Calculated properties

OsSeS in No. 146
functional: HSE
theoretical min. direct gap: 0.84 eV
theoretical electronic band gap E_g with SOC included: 0.45 eV

CaYPS in No. 59
functional: HSE
theoretical min. direct gap: 1.07 eV
theoretical electronic band gap E_g with SOC included: 1.01 eV

Ag7MnGaSn3Te4Se8 in No. 1
functional: HSE
theoretical min. direct gap: 1.00 eV

Fe13O20 in P21/c
functional: r²SCAN
theoretical min. direct gap: 0.53 eV

Zn2NCl in P-3m1
functional: HSE
theoretical min. direct gap: 1.27 eV
measured: Zn2NCl (Pna21): band gap = 3.21 eV

Ti2VO6 in C2/m
functional: HSE
theoretical min. direct gap: 2.73 eV

Bi4O7 in No. 63
functional: r2SCANh
theoretical min. direct gap: 1.81 eV
theoretical electronic band gap E_g with SOC included: 1.55 eV
mass per unit volume: 9.64 g/cm³
E_hull (compound itself excluded from the hull): 52 meV per atom
measured: Bi4O7 (P-1): band gap = 1.89 eV (optical gap quoted from earlier work)

rutile GeO2 in P42/mnm
functional: HSE
theoretical min. direct gap: 3.65 eV
theoretical electronic band gap E_g with SOC included: 3.65 eV
measured: band gap = 4.68 eV (rutile, 10 K, optical absorption), optical gap = 5.35 eV (rutile, direct-allowed transition)

LiCa3AlAs2Se2 in P2/m
functional: r2SCAN+rVV10
theoretical min. direct gap: 1.39 eV

Cd5(SH)S4Cl in Pmn21
functional: HSE06+D3
theoretical min. direct gap: 2.42 eV
theoretical electronic band gap E_g with SOC included: 2.40 eV
mass per unit volume: 4.65 g/cm³
E_hull (compound itself excluded from the hull): 20 meV per atom

Ca2SnON2 in No. 164
functional: HSE
theoretical min. direct gap: 3.55 eV
theoretical electronic band gap E_g with SOC included: 3.36 eV

GeTa2O6 in C2/c
functional: r²SCAN
theoretical min. direct gap: 2.72 eV

AgF2 in No. 42
functional: HSE06+D3
theoretical min. direct gap: 2.80 eV
theoretical electronic band gap E_g with SOC included: 2.59 eV
mass per unit volume: 5.53 g/cm³
E_hull (compound itself excluded from the hull): 80 meV per atom
measured: AgF2 (Pbca): density = 5.942 g/cm³ (293 K); AgF2 (alpha-AgF2, Pbca): band gap = 2.2 eV (ceramic, spectroscopic ellipsometry)

In4GaAs5 in Imm2
functional: HSE
theoretical min. direct gap: 0.51 eV
theoretical electronic band gap E_g with SOC included: 0.41 eV
measured: Ga0.2In0.8As (alloy, F-43m): band gap = 0.51 eV (film, 300 K, direct; epitaxial single crystal on (100) GaAs, n = 1e17-1e18 cm-3, electroreflectance); In0.8Ga0.2As (alloy, zinc blende, F-43m): band gap = 0.51 eV (film, 300 K, photoluminescence)

La5Nd3O12 in No. 156
functional: HSE
remark: 4f levels left out
theoretical min. direct gap: 5.43 eV
theoretical electronic band gap E_g with SOC included: 5.23 eV

Pb2HfO4 in P42/mbc
functional: HSE
theoretical min. direct gap: 3.42 eV
theoretical electronic band gap E_g with SOC included: 3.24 eV
mass per unit volume: 8.55 g/cm³
E_hull (compound itself excluded from the hull): 6 meV per atom

Tl4Sr3O5 in No. 11
functional: HSE
theoretical min. direct gap: 2.74 eV
theoretical electronic band gap E_g with SOC included: 2.60 eV
mass per unit volume: 7.41 g/cm³
E_hull (compound itself excluded from the hull): 29 meV per atom

ScH2I in No. 164
functional: r²SCAN
theoretical min. direct gap: 0.81 eV

cubic BaSnO3
functional: HSE
theoretical min. direct gap: 3.08 eV
theoretical electronic band gap E_g with SOC included: 2.64 eV
measured: smallest direct gap = 3.5 eV (cubic perovskite, approximate), band gap = 3.1 eV (perovskite)

BaAlAsO in No. 63
functional: HSE
theoretical min. direct gap: 1.00 eV
theoretical electronic band gap E_g with SOC included: 0.72 eV

ThW6Se6S2 in No. 148
functional: r2SCAN+rVV10
theoretical min. direct gap: 1.12 eV

BiInO3 in No. 62
functional: HSE
theoretical min. direct gap: 3.24 eV

Mg2Sc2Te5 in No. 194
functional: r2SCAN+rVV10
theoretical min. direct gap: 1.84 eV

K6CdAs2Se in R-3m
functional: HSE
theoretical min. direct gap: 1.51 eV

KGaGeSe4 in No. 82
functional: HSE
theoretical min. direct gap: 2.78 eV
theoretical electronic band gap E_g with SOC included: 2.72 eV
measured: KGaGeSe4 (monoclinic): band gap = 2.32 eV

InTe in P2/m
functional: HSE
theoretical min. direct gap: 1.50 eV
theoretical electronic band gap E_g with SOC included: 1.39 eV
measured: InTe (I4/mcm): band gap = 0.22 eV (polycrystal, optical absorption); InTe (tetragonal TlSe-type, I4/mcm): band gap = 0.4 eV (77 K, scanning tunnelling spectroscopy)

Cs2CoF6 in Fm-3m
functional: r2SCAN+U
theoretical min. direct gap: 2.31 eV
theoretical electronic band gap E_g with SOC included: 2.24 eV

Hg2GeTe2Se2 in No. 5
functional: HSE
theoretical min. direct gap: 0.73 eV

HfO2 in P63/mmc
functional: HSE06+D3
theoretical min. direct gap: 3.44 eV
theoretical electronic band gap E_g with SOC included: 2.50 eV
mass per unit volume: 9.33 g/cm³
E_hull (compound itself excluded from the hull): 907 meV per atom
measured: HfO2 (phase not stated): smallest direct gap = 5.9 eV, band gap = 5.8 eV, density = 10.1 g/cm³

2H-MoTe2 in P63/mmc
functional: vdW-DF-cx
theoretical min. direct gap: 1.07 eV
measured: smallest direct gap = 1.06 eV (spectroscopic ellipsometry)

Cs6Rb3Al3H4F14 in No. 71
functional: HSE
theoretical min. direct gap: 5.00 eV
theoretical electronic band gap E_g with SOC included: 4.99 eV

Sr3LaMnCrO8 in No. 38
functional: r2SCAN+U
theoretical min. direct gap: 2.17 eV